Task: estimate the optB88-vdW result for a 2D sheet of SbVC2 (+2.4% biaxial strain in its plane).
Answer: lowest optical-branch frequency at the BZ center (negative for an imaginary mode) 106.7 1/cm

Task: estimate the PBE result for GeSi7 (space group P-43m).
Answer: lowest optical-branch frequency at the BZ center (negative for an imaginary mode) 120.5 1/cm

Q: What does PBE give for RuIr (space group P-6m2) (-1.2% biaxial strain in the (0001) plane)?
A: The lowest optical-branch frequency at the BZ center (negative for an imaginary mode) is 156.8 1/cm.

Task: estimate the SevenNet-0+D3(BJ) (machine-learned potential) result for CuAgCl2 (space group P-4m2).
Answer: lowest optical-branch frequency at the BZ center (negative for an imaginary mode) 28.52 1/cm

Task: estimate the PET-OMAD-S (machine-learned potential) result for TaTiSi2 (space group Cmmm) (+1.6% biaxial strain in the (010) plane, other dimensions held).
Answer: lowest optical-branch frequency at the BZ center (negative for an imaginary mode) -60.29 1/cm

Task: estimate the PET-OMat-S (machine-learned potential) result for Hf2GeSn (space group R3m).
Answer: lowest optical-branch frequency at the BZ center (negative for an imaginary mode) 84.10 1/cm

Task: estimate the MACE-MPA-0 (machine-learned potential) result for Mg5HgO6 (space group P2/m).
Answer: lowest optical-branch frequency at the BZ center (negative for an imaginary mode) 74.82 1/cm

Task: estimate the PET-OMat-S (machine-learned potential) result for O3-type NaVS2 (on the lattice of NaCrS2).
Answer: lowest optical-branch frequency at the BZ center (negative for an imaginary mode) 141.9 1/cm

Task: estimate the PET-MAD-S 1.6 (machine-learned potential) result for GaAlAsSb (space group P3m1) (-0.5% biaxial strain in the (0001) plane).
Answer: lowest optical-branch frequency at the BZ center (negative for an imaginary mode) 57.26 1/cm

Q: What does LDA give for Ge3Si (space group P-4m2)?
A: The lowest optical-branch frequency at the BZ center (negative for an imaginary mode) is 88.75 1/cm.

Q: What does PBEsol give for KH2PO3S (space group Cm) (+3% biaxial strain in the (100) plane, other dimensions held)?
A: The lowest optical-branch frequency at the BZ center (negative for an imaginary mode) is 64.94 1/cm, the mean electronic dielectric constant ε∞ is 2.696 and the directionally averaged long-wavelength refractive index is 1.642.

Task: estimate the PET-OMat-S (machine-learned potential) result for K2IrMoO6 (space group P4/mmm).
Answer: lowest optical-branch frequency at the BZ center (negative for an imaginary mode) 54.19 1/cm

Q: What does PBE give for NaYbS2 (space group R-3m)?
A: The lowest optical-branch frequency at the BZ center (negative for an imaginary mode) is 115.4 1/cm, the mean electronic dielectric constant ε∞ is 5.122, the directionally averaged long-wavelength refractive index is 2.263 and the extraordinary minus ordinary refractive index is -0.298.

Task: estimate the PBEsol result for wurtzite gallium phosphide (-2.4% uniaxial strain along [0001], other dimensions held).
Answer: lowest optical-branch frequency at the BZ center (negative for an imaginary mode) 68.20 1/cm

Task: estimate the PBEsol result for TaP (space group P-6m2).
Answer: lowest optical-branch frequency at the BZ center (negative for an imaginary mode) 346.9 1/cm

Q: What does PBE give for Cu2SSe (space group P-6m2)?
A: The lowest optical-branch frequency at the BZ center (negative for an imaginary mode) is 82.51 1/cm.

Q: What does PBE give for HgCd3S3Se (space group P3m1) (on the lattice of HgZn3S3Se)?
A: The lowest optical-branch frequency at the BZ center (negative for an imaginary mode) is -27.60 1/cm.

Task: estimate the PET-OMat-S+D3(BJ) (machine-learned potential) result for 1T-hafnium diselenide (-1.5% uniaxial strain along [11-20], other dimensions held).
Answer: lowest optical-branch frequency at the BZ center (negative for an imaginary mode) 87.92 1/cm

Q: What does PET-MAD-S 1.6 (machine-learned potential) give for CsCl-type ruthenium aluminide (+1.5% biaxial strain in the (111) plane, other dimensions held)?
A: The lowest optical-branch frequency at the BZ center (negative for an imaginary mode) is 293.7 1/cm.

Task: estimate the Stillinger-Weber (force field) result for CdHgZn2S4 (space group P3m1).
Answer: lowest optical-branch frequency at the BZ center (negative for an imaginary mode) 52.93 1/cm

Task: estimate the PBEsol+D3(BJ) result for potassium iodide (KI) (space group Fm-3m) (-1.5% uniaxial strain along [110]).
Answer: lowest optical-branch frequency at the BZ center (negative for an imaginary mode) 116.8 1/cm, mean electronic dielectric constant ε∞ 3.087 and directionally averaged long-wavelength refractive index 1.757
Measurements on unstrained KI (Fm-3m) find an electronic permittivity of 2.7. Measurements on unstrained KI (cubic, Fm-3m) find a refractive index of 1.667 (at 589 nm).

Q: What does r2SCAN give for Sc2InAlO6 (space group R3)?
A: The lowest optical-branch frequency at the BZ center (negative for an imaginary mode) is 171.0 1/cm, the mean electronic dielectric constant ε∞ is 4.095, the directionally averaged long-wavelength refractive index is 2.023 and the extraordinary minus ordinary refractive index is -0.053.

Q: What does PBEsol give for B2NP (space group R-3m)?
A: The lowest optical-branch frequency at the BZ center (negative for an imaginary mode) is -659.5 1/cm.

Q: What does LDA give for InBNP (space group R3m)?
A: The lowest optical-branch frequency at the BZ center (negative for an imaginary mode) is 142.6 1/cm.